DFT results

tetragonal Ge3 Nb4 Ta1 (100) surface (I4/mcm, tetragonal), 10.1 Å thick film
functional: PBEsol
density of states within about 0.2 eV of the Fermi level: 0.828 states/eV per atom

Mg3GeSi4N8 (C2), neutral Mg-on-Si antisite (site 2 of 3), 32-atom cell
functional: WC
calculated gap between filled and empty levels: 0.743 eV

rhombohedral Ca5 S8 Y3 (R3̄m, rhombohedral)
functional: r2SCAN
density of states within about 0.4 eV of the Fermi level: 0.265 states/eV per atom

orthorhombic Ag1 In1 Se3 Sn1 (Cmcm, orthorhombic), Ge_Sn, site fraction 1/6
functional: HSE06
calculated widest gap near the Fermi level: 1.369 eV
calculated gap between filled and empty levels: 1.369 eV

CdS (P42/mnm)
functional: LDA
volume: 25.7 Å³ per atom
experiment: CdS (F-43m): volume 24.81 Å³/atom (diffraction)

tetragonal Cd1 P1 Pt5 (P4/mmm, tetragonal)
functional: HSE06
density of states within about 0.4 eV of the Fermi level: 0.312 states/eV per atom

orthorhombic FeSi₂
functional: DD-r2SCANH
calculated widest gap near the Fermi level: 1.220 eV
calculated gap between filled and empty levels: 1.220 eV
experiment: band gap 0.87 eV (β, orthorhombic, 298 K, direct)

hexagonal B1 Co6 Si2 (P6̄2m, hexagonal)
functional: r2SCAN
remark: doubtful
energy of formation: -0.25 eV per atom

tetragonal Cl1 F1 Rb1 (I4/mmm, tetragonal), Fᵢ (q = 0), simulation box of 30 atoms
functional: PBEsol
net spin moment of the cell: 1 μB
largest spin moment on one atom: 0.357 μB

monoclinic Ni1 Se6 Ta2 (C2/m, monoclinic), free-standing 2D crystal, layer count 1
functional: PBEsol+DMFT
largest lasting moment of a d shell in the paramagnet: 0.021 μB
largest instantaneous moment of a d shell: 0.982 μB
mass enhancement of the quasiparticles: 1.027

hexagonal Al3 B10 Mg2 (P6/mmm, hexagonal)
functional: HSE06
bulk modulus: 185 GPa

cubic Ni1 S1 Se1 (P2₁3, cubic)
functional: optB88-vdW
density of states within about 0.4 eV of the Fermi level: 0.695 states/eV per atom

CaIrSn3 (I4mm), neutral Ir-on-Ca antisite, 25-atom cell
functional: r2SCAN+SOC
density of states within about 0.4 eV of the Fermi level: 0.419 states/eV per atom

A15 W₃Si
functional: HSE06
density of states within about 0.4 eV of the Fermi level: 0.363 states/eV per atom

monoclinic Co2 O7 V2 (C2/m, monoclinic)
functional: r2SCAN
volume: 11.8 Å³ per atom
experiment: Co2 O7 V2 (P21/c): volume 11.71 Å³/atom (diffraction)

monoclinic Ga3 N1 P1 Sb1 (Cm, monoclinic)
functional: MACE-MPA-0 (machine-learned potential)
shear modulus (Hill average): 29.74 GPa
Young's modulus (Hill average): 76.42 GPa
Poisson's ratio (Hill average): 0.285
Vickers hardness (empirical estimate): 4.491 GPa
longitudinal speed of sound in a polycrystal: 4.322 km/s
transverse speed of sound in a polycrystal: 2.371 km/s

tetragonal Al1 Mo1 N3 Zr1 (110) surface (I4mm, tetragonal), 6.5 Å thick film
functional: PBEsol
remark: doubtful
density of states within about 0.2 eV of the Fermi level: 0.401 states/eV per atom

CsMgBr3 (P63/mmc), neutral Br interstitial, 30-atom cell
functional: PBEsol
net spin moment of the cell: 1 μB
largest spin moment on one atom: 0.337 μB

tetragonal Sc1 Sn1 Te1 (100) surface (P4/nmm, tetragonal), 10.1 Å thick film
functional: LDA
surface energy: 0.98 J/m²

ilmenite-type NaMnCl₃
functional: PBEsol
volume: 22.7 Å³ per atom
experiment: volume 23.36 Å³/atom (diffraction)

α-quartz GeO2 (P3121), (10-11) surface, 6.9 Å film
functional: r2SCAN
electron affinity: 5.72 eV

tetragonal Ag1 Ba1 F1 Se1 (100) surface (P4/nmm, tetragonal), 4.3 Å thick film
functional: r2SCAN+SOC
remark: doubtful: it includes the strain energy of another functional's geometry
surface energy: 0.59 J/m²

tetragonal Al3 Co2 Cu1 (P4/mmm, tetragonal), Mn_Cu, site fraction 1/4
functional: PBEsol
density of states within about 0.4 eV of the Fermi level: 0.487 states/eV per atom

Al3Sc6In2GaN12 (P-1)
functional: r2SCAN
volume: 10.7 Å³ per atom

tetragonal Cu2 Mn1 Ni1 (I4̄m2, tetragonal)
functional: r2SCAN
lattice constant a: 3.634 Å
lattice constant c: 7.142 Å
density: 8.476 g/cm³
mean distance to the nearest neighbour: 2.548 Å
shortest distance between two atoms: 2.548 Å

cubic F6 Mn1 Rb2 V1 (Fm3̄m, cubic)
functional: LDA+U
largest spin moment on one atom: 4.535 μB

orthorhombic ordered CaPd₂Sn₀.₅Ge₁.₅ (C222, orthorhombic), Ga_Ge (4-fold site), site fraction 1/9
functional: mBEEF
remark: doubtful: it includes the strain energy of another functional's geometry
substitution energy: -0.33 eV

hexagonal ordered In₀.₇₅Ga₀.₂₅Se (P6̄m2, hexagonal), Sb_Se (site 1 of 4), site fraction 1/24
functional: rVV10
remark: doubtful
net spin moment of the cell: 0.102 μB
largest spin moment on one atom: 0.021 μB

chalcopyrite CuAlS₂, Ti_Al, site fraction 1/8
functional: r2SCAN+rVV10
net spin moment of the cell: 1 μB
largest spin moment on one atom: 0.823 μB

Gd2Ge2O7 (C2/m), (110) surface, 16.6 Å film
functional: HSEsol
electron affinity: 2.32 eV

rhombohedral F3 K1 Sn1 (101̄1) surface (R3̄, rhombohedral), 10.7 Å thick film
functional: LDA
remark: doubtful: it includes the strain energy of another functional's geometry
surface energy: 0.46 J/m²

tetragonal Co2 Sc1 Ti1 (110) surface (P4/mmm, tetragonal), 8.4 Å thick film
functional: r2SCAN
remark: doubtful
density of states within about 0.2 eV of the Fermi level: 0.689 states/eV per atom
spin polarisation near the Fermi level: -16.77 %
largest spin moment on one atom: 1.312 μB